With LDA (VWN), we obtain for NbRu4Al3 [Cmmm] a DOS within ~0.2 eV of EF of 0.482 states/eV per atom.
With r²SCAN+D3(BJ), we obtain for BaP2O4H4 [Ccce] (+1% axial strain in the [001] direction) an electron effective mass m* of 0.72 m₀.
Calculations on VMo3S8 [P-6m2] (ε_biax = +1.5% in the (0001) plane) with rev-vdW-DF2 yield an εzz (z normal to the (0001) plane) of -0.640 %.
Calculations on AlWO4 [C2/m] with r2SCAN yield a heat of formation of -2.74 eV/atom.
Calculations on C10H18Br2N4S2Sn [P-1] (+1.2% axial strain in the [010] direction) with HSE06+D3(BJ) (remark: doubtful: the cells may differ in a second way, such as a distortion that only some of them made, so their differences needn't come from the stated change) yield a computed band gap Eg of 4.60 eV.
Calculations on InMgAgTe3 [Cm] with HSE06 (remark: doubtful: it includes the strain energy of another functional's geometry) yield a heat of formation of -0.61 eV/atom.
With r2SCAN, we obtain for CuLaBaS2Se [Cmcm] (under biaxial strain of +3% in the (100) plane, other dimensions fixed) (remark: doubtful) a strain energy Es of 13.13 meV/atom.
With GW (G0W0@PBEsol), we obtain for In3ScSr2O8 [R-3m] (at the lattice parameters of Sr2In3GaO8) a computed minimum direct band gap of 3.676 eV.
With DD-r²SCANH, we obtain for dinitrogen oxide [Pnma] (sheared by +2.25% between the [001] and [100] axes) a computed minimum direct band gap of 11.01 eV.
Calculations on ZnSnPbSe3 [P21/m] with SOGGA yield a hole effective mass (harmonic mean over directions) of 0.185 m₀.
Calculations on SnRh [P213] (P = 1.5 GPa) with PET-OMAD-S (machine-learned potential) yield a mean atomic volume of 16.7 Å³/atom. In experiments on SnRh (P213) at ambient pressure, the volume is 16.92 Å³/atom (diffraction).
With TM, we obtain for Zr3MgO [Cmcm] (remark: doubtful: it includes the strain energy of another functional's geometry) a heat of formation of -1.12 eV/atom.
With r2SCAN, we obtain for Ga2SiSe [Aem2] a hole effective mass (harmonic mean over directions) of 0.301 m₀ and an energy relative to the I-42d ordering of 24.19 meV/atom.
Calculations on MnMg6O8 [Fm-3m] (+1% axial strain in the [001] direction) with PBEsol yield a computed band gap Eg of 2.20 eV.
With LDA, we obtain for TlCoRhTi [I-4m2] a net magnetic moment μ of 0.00 μB per atom.
With rSCAN, we obtain for Sc5As4Te [Immm] (remark: doubtful: it includes the strain energy of another functional's geometry) a heat of formation of -1.56 eV/atom.
Calculations on SnCdZn2Ca2Ba [R3m] with SG4 yield a mean atomic volume of 28.3 Å³/atom.
Calculations on wurtz-stannite Cu2MgSiS4 with LDA yield a hole effective mass (harmonic mean over directions) of 0.843 m₀.
Calculations on Hg3Cd2Te5 [R-3m] (on the lattice of Hg3Zn2Te5) with r2SCAN (remark: doubtful: the k-mesh, or the interpolation on it, may be too coarse) yield a DOS within ~0.2 eV of EF of 0.424 states/eV per atom.
Calculations on AlTi2SmN [P4/mmm] with PBEsol yield a heat of formation of -0.76 eV/atom.
With optB86b-vdW, we obtain for TiCdInCl6 [P312] a net magnetic moment μ of 0.11 μB per atom.
Calculations on ZnCdSnSe3 [Imm2] with M06-SX yield a computed band gap Eg of 1.35 eV.
Calculations on magnesium orthogermanate [P-3m1] with rigid-ion Morse (force field) yield an incompressibility of 108 GPa. As measured, Mg2GeO4 (Pnma) has a bulk modulus of 120 GPa (Brillouin spectroscopy).
Calculations on Mg4Zn2Se5Te [P3m1] with BEEF-vdW yield a mean atomic volume of 27.3 Å³/atom.
With evGW@r²SCAN, we obtain for Li2MoTe4 [I-42m] a computed band gap Eg of 1.37 eV.
Calculations on Mo2Ca2NO5 [P4/mmm] with HSE06 yield a heat of formation of -2.07 eV/atom.
With PET-OMAD-S (machine-learned potential), we obtain for WScO4 [Cmmm] an arithmetic mean of the Voigt and Reuss shear moduli of 94.77 GPa, an isotropic Young's modulus in the Voigt–Reuss–Hill (VRH) scheme of 246.9 GPa, a Poisson's ratio (Hill) of 0.302, a longitudinal wave speed cL in a polycrystal of 6.890 km/s, a transverse wave speed cT in a polycrystalline solid of 3.667 km/s and a ΘD (elastic) of 540.5 K.
With HSE06, we obtain for RhMnTiGe [F-43m] an incompressibility of 227 GPa.
Calculations on Ga5C3N [P63mc] with BEEF-vdW yield a mean atomic volume of 12.7 Å³/atom.
Calculations on Ti4O5 [I4/m] with PBEsol yield a mean atomic volume of 9.8 Å³/atom.
Calculations on CdRb2GeSe4 [I-4] (sheared by +4.5% between the [100] and [001] axes) with HSE06 yield an electron effective mass m* of 0.30 m₀.
Calculations on WMoS4 [P-6m2] (P-6m2 order with 50% unlike pairs) with BEEF-vdW yield a computed band gap Eg of 1.05 eV. In the lab, WMoS4 (alloy, P63/mmc) shows a band gap of 1.4 eV (photoluminescence at ambient conditions).